First-principles data

Q: What does HSE06@PBE give for Cd3ZnS2Te2 (space group Pm)?
A: The theoretical band-gap energy is 0.9 eV.

Task: estimate the PBEsol result for Bi2ScAlO6 (space group R3) (2:2 superlattice).
Answer: V/N 12 Å^3/atom

Task: estimate the PET-MAD-S 1.6 (machine-learned potential) result for ordered InP0.5Sb0.5 (space group P-4m2).
Answer: heat of formation -0.3 eV atom⁻¹

Q: What does GW (G₀W₀@PBE) give for TiSnO4 (space group P-421m) (2:2 superlattice)?
A: The theoretical band-gap energy is 3.2 eV.

Q: What does PBEsol give for a sheet of PbCl2 (two layers, turned 180°, Cl over Cl)?
A: The valence band maximum below the vacuum level is 7.3 eV.

Q: What does PBE+D3(BJ) give for HfZrS2Se2 (space group P3m1) (2:2 superlattice)?
A: The ρ is 5.922 g cm⁻³, the nearest-neighbor distance averaged over all atoms is 2.589 Å, the unit cell dimension a is 3.672 Å, the cell length c is 23.62 Å, the mean nearest-neighbour (NN) distance of hafnium for a coordination number of 6 is 2.604 Å and the mean nearest-neighbour (NN) distance of zirconium for a coordination number of 6 is 2.619 Å.

Q: What does PBEsol give for AuCu3-type ThSn3 (space group Pm-3m)?
A: The density of states within about 0.4 eV of the Fermi energy is 0.706 states/eV per atom.

Task: estimate the GFN1-xTB (tight binding) result for Ga2AsP (space group P-4m2) (2 + 2 superlattice).
Answer: V/N 23 Å^3/atom

Q: What does PBE+D3(BJ) give for a nanosheet of ordered GaSe0.5S0.5 (2L, θ = 180°, S-over-hollow registry)?
A: The bilayer binding energy is 0.287 J m-2.

Q: What does PBE give for Li4TiS4 (space group I-42m)?
A: The V/N is 21 Å^3/atom.

Task: estimate the PBE result for SnPbSTe (space group Pm) (3:3 superlattice).
Answer: ρ 6.245 g cm⁻³, nearest-neighbor distance averaged over all atoms 2.856 Å, unit cell dimension a 4.650 Å, lattice parameter b 4.378 Å, cell length c 19.06 Å and ∠(a, c) of the conventional cell 93.65 deg

Q: What does optB88-vdW give for a nanosheet of ZrS2 (parallel bilayer, S-on-S stacking)?
A: The valence band maximum below the vacuum level is 6.8 eV.

Task: estimate the WC result for dhcp Al.
Answer: V/N 16 Å^3/atom
In the lab, Al (Fm-3m) shows a volume of 16.60 Å³/atom (diffraction).

Task: estimate the MS2 result for PdIr (space group P-6m2) (1:1 superlattice).
Answer: density of states within about 0.4 eV of the Fermi energy 1.629 states/eV per atom

Task: estimate the LDA result for a nanosheet of SnS2.
Answer: theoretical minimum direct band gap 1.758 eV

Q: What does PBE give for Cd2Hg2SeSTe2 (space group Pmm2) (2 + 2 superlattice) (remark: doubtful: it includes the strain energy of another functional's geometry)?
A: The heat of formation is -0.3 eV atom⁻¹.